{"formula": "C", "case": "2D sheet, +0.8% equibiaxial in-plane strain", "xc": "PBE", "strain energy Es [meV/atom]": 4.235, "mean in-plane 2D stress (positive = tensile) [N/m]": 3.203}
{"formula": "SrZrRu6Si4", "sg": "P6/mmm", "xc": "PBE", "remark": "doubtful: it includes the strain energy of another functional's geometry", "enthalpy of formation [eV per atom]": -0.43}
{"formula": "Cr₃Fe₃Ni₂C₂", "sg": "P4̄m2", "xc": "PBEsol", "remark": "doubtful", "magnetization M [Bohr magnetons per atom]": 0.57}
{"formula": "PtAg₃", "sg": "Pm3̄m", "xc": "PBE", "D(E) averaged from about 0.2 eV below to about 0.2 eV above EF [states/eV per atom]": 0.321, "average Fermi velocity [10⁵ m/s]": 8.839, "Voigt–Reuss–Hill shear modulus [GPa]": 34.53, "VRH Young's modulus [GPa]": 94.68, "elastic modulus C11 [GPa]": 148.3, "elastic modulus C12 [GPa]": 109.5}
{"formula": "Ba₃Mo₂O₇", "sg": "I4/mmm", "xc": "PET-OMAD-S (machine-learned potential)", "volume [Å³/atom]": 14.3}
{"formula": "CaMn2V2O7", "sg": "Cmc21", "xc": "r2SCAN", "magnetization M [Bohr magnetons per atom]": 0.00}
{"formula": "Cd3S2Te", "sg": "P3m1", "xc": "Stillinger-Weber (force field)", "elastic modulus C44 [GPa]": 28.98, "νH": 0.261, "longitudinal wave speed cL in a polycrystal [km s⁻¹]": 4.193, "vt (polycrystal) [km s⁻¹]": 2.383, "Debye temperature ΘD from the average sound velocity [K]": 261.0}
{"formula": "Pb₆SiO₈", "sg": "P6₃mc", "xc": "MACE-MPA-0 (machine-learned potential)", "volume [Å³/atom]": 21.2}
{"formula": "CdCl2", "case": "sheet, +3% uniaxial strain in its plane, at right angles to a shortest lattice vector", "xc": "HSE06", "calculated lowest direct band-gap energy E_dir [eV]": 5.205}
{"formula": "SnPbO₂", "sg": "Cmc2₁", "case": "P = 1 GPa", "xc": "rev-vdW-DF2", "calculated energy gap [eV]": 1.42}
{"formula": "Ni₃Au₅", "sg": "P4mm", "xc": "PET-OMat-S (machine-learned potential)", "remark": "without LO-TO splitting", "ω_max(Γ) [1/cm]": 230}
{"formula": "CdZnSSe", "sg": "Cm", "case": "at the lattice parameters of CdMnSSe", "xc": "LDA", "calculated energy gap [eV]": 0.84, "measured": "Cd0.5Zn0.5S0.5Se0.5 (wurtzite, P63mc): band gap 2.43 eV (film, 300 K, optical transmission)"}